Computed values

Compound, Symmetry, Case, Functional, Remark, Result, lab value
Hf3ZrO8, P-4m2, -, PBEsol, -, "frequency of the lowest Γ-point optical mode (negative values denote imaginary frequencies) 38.82 cm^-1; orientationally averaged electronic relative permittivity ε_r,∞ 5.249; orientationally averaged refractive index in the long-wavelength limit 2.291; signed birefringence (n_ε − n_ω) -0.110", -
hexagonal HfMoN₂, "P-6m2, #187", "ε_[1-100] = -3%, uniaxial", PBE, -, V/N 10.9 Å^3/atom, -
hexagonal Al₃V₃As₈, "P-6, #174", -, PBEsol, -, V/N 22.5 Å^3/atom, -
WMoS₄, -, "free-standing 2D crystal, strained +4% along both in-plane axes", GFN1-xTB (tight binding), -, E_strain 34.61 meV atom⁻¹; average in-plane stress (tensile positive) 4.245 N/m, -
orthorhombic SrTiO₃, "Amm2, #38", (010) plane strained biaxially by +2%, r²SCAN, -, V/N 12.4 Å^3/atom, unstrained SrTiO3 (Pm-3m): volume 11.91 Å³/atom (diffraction)
trigonal InGaAl₄N₆, "P3m1, #156", (0001) plane strained biaxially by +0.75%, PET-OMat-S (machine-learned potential), -, V/N 11.8 Å^3/atom, -
tetragonal Re₂MoO₉, "P4/mmm, #123", "uniaxial ε_[110] = -3%, ε_⊥ = 0", PBE, -, density of states N(E) averaged over approximately E_F ± 0.4 eV 0.167 states/eV per atom; stress along the uniaxial loading direction (positive for tension) -12.55 GPa, -
orthorhombic AgCu₄NiSn₂, "Amm2, #38", (100) plane strained biaxially by +0.5%, PBEsol, -, density of states N(E) averaged over approximately E_F ± 0.2 eV 0.387 states/eV per atom; mean in-plane stress (negative in compression) 0.763 GPa, -
trigonal TiSi₂C₃, "P3m1, #156", "-4.5% (0001) biaxial strain, out-of-plane dimension fixed", PBE0, -, calculated electronic band gap 2.50 eV, -
Li4TeO5, P-1, -4.5% biaxial strain in the (010) plane, PBEsol, doubtful: the result may have an error that comes from the set-up or the analysis, longest Li–neighbour distance in the first coordination sphere 2.629 Å, -
orthorhombic Ga₂AlAs₃, "Imm2, #44", -, PET-OMAD-S (machine-learned potential), -, V/N 22.8 Å^3/atom, -
tetragonal GeO₂, -, 10 GPa, LDA, -, calculated electronic band gap 2.19 eV, "GeO2 (rutile, P42/mnm) at ambient pressure: band gap 4.6 eV (single crystal, spectroscopic ellipsometry)"
HgZnBr4, -, sheet, PBEsol, -, IP 6.73 eV, -
tetragonal Au₂Cu₂InBi, "I4mm, #107", -, MACE-MPA-0 (machine-learned potential), -, Hill shear modulus 18.80 GPa; Young's modulus E in the Hill approximation 52.07 GPa; elastic tensor component C11 95.12 GPa; elastic tensor component C12 57.28 GPa; elastic tensor component C13 68.07 GPa; elastic tensor component C33 104.4 GPa, -
Pb2CuO2Br, R-3m, -, r2SCANh, -, calculated electronic band gap 2.66 eV, -
MgTe, P6422, -, GW (G₀W₀@LDA), -, calculated minimum direct energy gap 2.682 eV, "MgTe (zincblende, F-43m): band gap 3.4 eV (direct, low temperature)"
trigonal Ga₂SiTe, "P3m1, #156", (0001) plane strained biaxially by +1%, LDA, -, frequency of the lowest Γ-point optical mode (negative values denote imaginary frequencies) 44.09 cm^-1, -
CuSn4, Ccce, +2% biaxial strain in the (001) plane, PBE, -, longest Sn–neighbour distance in the first coordination sphere 3.412 Å; perpendicular strain ε_⊥ along the (001) normal -1.702 %, -
SnWO5, Pmma, -0.8% biaxial strain in the (001) plane, PBE, -, density of states N(E) averaged over approximately E_F ± 0.4 eV 0.148 states/eV per atom, -
Pb2LaVO6, Pmm2, -, PBE, -, V/N 17.6 Å^3/atom, -
HfTi3Si3Ge, Pm, +2% uniaxial strain along [001], PET-OMAD-S (machine-learned potential), -, V/N 15.5 Å^3/atom, -
trigonal NbBGe₂, "P3m1, #156", in the unit cell of VBGe₂, PBEsol, -, density of states N(E) averaged over approximately E_F ± 0.2 eV 0.065 states/eV per atom, -
trigonal LiSbSe₂, "P3m1, #156", -, PBEsol, -, hole effective mass (harmonic mean over directions) 0.070 m_e, -
trigonal InGa₄YN₆, "P3m1, #156", (0001) plane strained biaxially by -1.5%, PBEsol, -, perpendicular strain ε_⊥ along the (0001) normal 0.897 %, -